{"formula": "Ba2ZnGeO5", "sg": "Pmm2", "xc": "MACE-MPA-0 (machine-learned potential)", "E_f [eV/atom]": -2.10}
{"formula": "Sr4Al2TaNbO12", "sg": "I4/mmm", "xc": "r²SCAN+rVV10", "atomic volume [Å3/atom]": 11.9}
{"formula": "InAuSb2", "sg": "P3m1", "xc": "PET-OMat-S (machine-learned potential)", "B0 [GPa]": 43}
{"formula": "LaBiAl2O6", "sg": "P3m1", "case": "at a pressure of 2.5 GPa", "xc": "GGA-PBE", "calculated smallest direct gap [eV]": 2.117}
{"formula": "Hf2CN", "sg": "Fd-3m", "xc": "PET-OMat-S (machine-learned potential)", "energy relative to the ordered R-3m structure [meV atom⁻¹]": 0.103}
{"formula": "vacancy-ordered double perovskite Cs2PtCl6", "sg": "Fm-3m", "case": "-0.5% uniaxial strain along [111]", "xc": "SCAN", "hole effective mass (harmonic mean over directions) [mₑ]": 3.496, "energy difference ΔE with respect to the unstrained lattice [meV atom⁻¹]": 0.137, "σ_uniaxial (tensile > 0) [GPa]": -0.147}
{"formula": "SrSnTi2O6", "sg": "P4/mmm", "xc": "GGA-PBEsol", "E_f [eV/atom]": -2.75}
{"formula": "Ge5C", "sg": "P-62m", "case": "+1% biaxial strain in the (0001) plane", "xc": "GGA-PBE", "calculated VBM–CBM gap [eV]": 0.00}
{"formula": "germanium-IV", "lab value": "Ge (Fd-3m): volume = 22.63 Å³/atom (298 K, diffraction)", "xc": "r²SCAN", "atomic volume [Å3/atom]": 21.1}
{"formula": "Cd4SnSiO8", "sg": "I-4", "case": "uniaxial [001] strain of -1.5%", "xc": "GGA-PBEsol", "energy difference ΔE with respect to the unstrained lattice [meV atom⁻¹]": 0.712, "σ_uniaxial (tensile > 0) [GPa]": -0.731}
{"formula": "Sn3Ge8C", "sg": "Pm", "xc": "LDA", "atomic volume [Å3/atom]": 22.7}
{"formula": "MgSc2O4", "sg": "I4/mmm", "xc": "GGA-PBE", "atomic volume [Å3/atom]": 11.2}